We ran r²SCAN on tetragonal LiBiGeO4 [I-4] and found that its crystal density is 6.75 g/cm^3, its E_compound − E_competing phases is 107 meV/atom and its crystal binding energy relative to isolated atoms is 4.42 eV per atom.

When tetragonal Li2CaHfO4 [I-4m2] is calculated with GGA-PBEsol, the average volume per atom is 11.6 Å³ per atom.

We ran GGA-PBE on rhombohedral thallium arsenic selenide [R3m] (NM calculation) and found that its average volume per atom is 31.5 Å³ per atom. As measured, Tl3AsSe3 (R3m) has a volume of 28.50 Å³/atom (diffraction).

We ran r²SCAN+D4 on monoclinic IrTeI [C2/m] and found that its crystal density is 8.73 g/cm^3 and its E_compound − E_competing phases is 39 meV/atom.

We ran r²SCAN+U on double perovskite La2MnFeO6 [P21/c] and found that its average volume per atom is 12.3 Å³ per atom.

When Sr12Pd7 [P-6] is calculated with r²SCAN, the average volume per atom is 31.9 Å³ per atom.

We ran r²SCAN on SrPd3H [P4mm] (element: H) and found that its calculated bandgap after full hydrogen extraction is 0.00 eV.

When orthorhombic NiMo2O6 [P21212] is calculated with HSE, the net spin moment is 0.00 μB/atom.

We ran r²SCAN on orthorhombic Nb2N3 [Pnma] and found that its B0 is 327 GPa. In the lab, it shows a bulk modulus of 300 GPa (compression in a diamond anvil cell).

When monoclinic Li2In2SiS6 [Cc] is calculated with r²SCANh, the calculated minimum direct energy gap is 3.30 eV, the crystal density is 3.15 g/cm^3 and the E_compound − E_competing phases is -8 meV/atom. In the lab, Li2In2SiS6 (Cc) shows a band gap of 3.61 eV (powder) and a density of 3.203 g/cm³ (monoclinic, from X-ray cell).

When orthorhombic NaMn4SbSe3 [Imm2] is calculated with r²SCAN, the formation energy from the elements is -0.70 eV per atom.

When rhombohedral zinc hexafluorostannate [R-3] is calculated with r²SCAN+U, the formation energy from the elements is -2.71 eV per atom.

When orthorhombic NiPdPt2O6 [Cmmm] is calculated with r²SCAN+U, the max. atomic moment is 1.73 Bohr magnetons, the volume magnetization μ0M is 0.00 T and the energy of the lowest non-ferromagnetic order relative to the ferromagnetic state is -4 meV per magnetic atom.

We ran GGA-PBE on rhombohedral Ba2Au2Te2S [R-3m] and found that its net spin moment is 0.00 μB/atom.

When tetragonal ZnBeS2 [I-42d] is calculated with GGA-PBE, the B0 is 81 GPa.

When monoclinic Ag2NiFeO4 [C2/m] is calculated with r²SCAN+U, the max. atomic moment is 3.97 Bohr magnetons, the volume magnetization μ0M is 0.00 T, the abs(P(EF)) is 0.0 % and the energy of the lowest non-ferromagnetic order relative to the ferromagnetic state is -17 meV per magnetic atom.

We ran r²SCAN on triclinic Na3Cu4O8 [P-1] and found that its max. atomic moment is 0.09 Bohr magnetons, its volume magnetization μ0M is 0.06 T, its abs(P(EF)) is 97 % and its energy of the lowest non-ferromagnetic order relative to the ferromagnetic state is 11 meV per magnetic atom.

We ran r²SCAN on orthorhombic BeZrN2 [Pnma] and found that its average volume per atom is 10.5 Å³ per atom.

We ran HSE on scheelite-type CaZnF4 and found that its calculated energy gap is 7.62 eV.

When tetragonal AuGaSn [P4/nmm] is calculated with r²SCAN, the crystal density is 9.69 g/cm^3, the E_compound − E_competing phases is 51 meV/atom, the crystal binding energy relative to isolated atoms is 3.29 eV per atom and the density of states at the Fermi level is 0.33 per eV per atom.

When orthorhombic RbY2Te5 [Fmm2] is calculated with r²SCAN+rVV10 (remark: the magnetic order is undecided), the max. atomic moment is 0.20 Bohr magnetons, the volume magnetization μ0M is 0.00 T, the abs(P(EF)) is 0.0 % and the energy of the lowest non-ferromagnetic order relative to the ferromagnetic state is -3 meV per magnetic atom.

We ran HSE on orthorhombic Ba2LaVO6 [Cmc21] and found that its calculated minimum direct energy gap is 4.36 eV.

When orthorhombic TiH2(BH4) [Pban] is calculated with r²SCAN+D4, the crystal density is 2.18 g/cm^3, the E_compound − E_competing phases is 174 meV/atom and the density of states at the Fermi level is 0.22 per eV per atom.

We ran r²SCAN on rhombohedral Co4Pd3Pt [R-3m] and found that its crystal density is 11.82 g/cm^3, its E_compound − E_competing phases is 142 meV/atom, its crystal binding energy relative to isolated atoms is 4.54 eV per atom and its density of states at the Fermi level is 1.02 per eV per atom.

We ran r²SCAN on tetragonal BaNbN2 [P4/nmm] and found that its average volume per atom is 17.2 Å³ per atom.

We ran GGA-PBE on Na3As-type trisodium phosphide and found that its crystal density is 1.75 g/cm^3, its E_compound − E_competing phases is -124 meV/atom and its crystal binding energy relative to isolated atoms is 2.04 eV per atom. Experimentally, Na3P (P63/mmc) has a density of 1.74 g/cm³.

When orthorhombic barium hexafluorohafnate [Cmme] is calculated with r²SCAN, the net spin moment is 0.00 μB/atom.

When triclinic CsPbO(CO3) [P1] is calculated with r²SCAN, the formation energy from the elements is -1.50 eV per atom.

We ran r²SCAN on rhombohedral Sr7Fe2O10 [R-3m] and found that its formation energy from the elements is -2.61 eV per atom.

We ran r²SCAN on LiMg2AuF8 [P1] and found that its net spin moment is 0.00 μB/atom.

We ran rev-vdW-DF2 on cubic phosphorus(V) chloride [P-43m] and found that its formation energy from the elements is -0.71 eV per atom. When PCl5 (P4/n) is measured, the formation enthalpy is -106 kcal/mol (relative to white phosphorus).

When rhombohedral LaBN2 [R-3c] is calculated with r²SCANh, the formation energy from the elements is -1.57 eV per atom.